First-principles data

According to GGA-PBEsol, Fe$_5$Ni$_7$ in Cmmm, no. 65 has a volume per atom of 11 Å^3/atom.
At the GFN1-xTB (tight binding) level, h-BN in P63/mmc (-3.6% uniaxial strain along [1-100]) (remark: doubtful) shows a directionally averaged hole effective mass (harmonic mean) of 1.227 m₀.
According to DD-RSH-CAM, BaPbScNbO$_6$ in R3, no. 146 has a computed minimum direct band gap of 4.983 eV.
According to GAM, MgPbP$_2$ in I-42d, no. 122 (uniaxial [001] strain of +2.4%, laterally clamped) has a computed E$_g$ of 0.5 eV.
At the GGA-PBEsol level, IrPt$_4$Ag$_3$ in P3m1, no. 156 (+1% (0001) biaxial strain) shows an electronic density of states near the Fermi level (within about 0.2 eV) of 1.277 states/eV per atom, a spin polarization P close to the Fermi level of 0.91 %, a strain-induced change in total energy of 3.539 meV per atom and a mean in-plane stress σ$_∥$ (positive = tensile) of 3.499 GPa.
According to MS-B86bl, triclinic C₁₂H₈Br₂AgN₄ in P1̄ (lattice fixed to that of C₁₂H₈Br₂CuN₄) (remark: doubtful: a missing or small moment may come from starting with too little spin, or none) has an electronic density of states near the Fermi level (within about 0.4 eV) of 0.104 states/eV per atom.
At the TASK level, BaAl2Ga2O7 in P63/m (at 4.5 GPa) shows a directionally averaged hole effective mass (harmonic mean) of 2.231 m₀.
At the GGA-PBEsol level, PtGe$_2$ in Pnnm, no. 58 shows a compression modulus of 133 GPa.
According to r²SCAN, Nb$_2$W$_2$CN$_2$ in P1, no. 1 has a density of 12.14 g/cc, a mean nearest-neighbour distance of 2.126 Å, a unit-cell parameter a of 5.284 Å, a b-axis length of 5.304 Å and a c-axis length of 6.130 Å.
According to HSE06, hexagonal perovskite barium nickel trioxide (biaxially strained by +2% in the (112̄0) plane, cell otherwise fixed) (remark: doubtful) has an electron band mass of 1.38 m₀.
According to PET-OMat-S (machine-learned potential), Ta2P3 in C2/m has a min. optical phonon freq. at Γ (imag. as negative) of 85.10 1/cm.
At the LAK level, LaYAl2O6 in Imm2 (at 3 GPa) (remark: doubtful) shows a directionally averaged hole effective mass (harmonic mean) of 1.678 m₀.
At the r²SCAN level, MnAlGe in Pmmn, no. 59 (90° spin spiral) shows an electronic density of states near the Fermi level (within about 0.4 eV) of 0.498 states/eV per atom and a maximum spin magnetic moment on a single atom of 2.934 μ_B. When MnAlGe (P4/nmm) is measured, the ordered moment is 1.4 μB (powder, for Mn, neutron diffraction).
At the HSE12s level, NiCuAl$_4$ in C2/m, no. 12 shows a volume per atom of 14 Å^3/atom.
According to GGA-PBEsol, Hf$_2$W$_2$C$_3$ in C2/m, no. 12 has an enthalpy of formation of -0.6 eV atom⁻¹.
At the HSE06+D3(BJ) level, C32H22Br2O2 in P-1 (at 2 GPa) shows a min. optical phonon freq. at Γ (imag. as negative) of 37.72 1/cm.
At the HSE06 level, BaAlCuTe$_2$Se in Cmc2$_1$, no. 36 (with the lattice vectors of BaScCuTe$_2$Se) shows a computed minimum direct band gap of 0.382 eV.
According to HSE06, LiBa$_2$RuO$_6$ in Fm-3m, no. 225 has a volume per atom of 13 Å^3/atom.
According to GGA-PBEsol, Hf$_2$Zr$_2$NbN$_5$ in R-3m, no. 166 (with the lattice vectors of Hf$_2$Ti$_2$NbN$_5$) (remark: doubtful) has an electronic density of states near the Fermi level (within about 0.2 eV) of 0.329 states/eV per atom.
At the r2SCAN+D3(BJ) level, eriochalcite (H$_4$CuO$_2$Cl$_2$) shows a computed E$_g$ of 1.3 eV.
According to HSE06, Ag$_2$CuIn$_2$ in I4mm, no. 107 has a computed E$_g$ of 0.0 eV.
According to r²SCAN, Nb$_2$Ni$_3$Si$_4$ in P-3m1, no. 164 has an electronic density of states near the Fermi level (within about 0.2 eV) of 0.364 states/eV per atom.
According to r²SCAN, scheelite-type ZrSiO$_4$ has an optical absorption threshold at 10 per micron of 4.930 eV, a reflectance at 589 nm of 12.23 %, an index of refraction n for 589 nm light of 2.075, an extinction coefficient κ (λ = 589 nm) of 0.000, an index of refraction n for 193 nm light of 2.618 and an extinction coefficient κ (λ = 193 nm) of 0.525. Measurements on ZrSiO4 (zircon, I41/amd) find a refractive index of 1.925 (at 589 nm).
At the r²SCAN level, BeZn$_2$SeTe$_2$ in P3m1, no. 156 shows an elastic Debye temperature θ$_D$ of 276.6 K.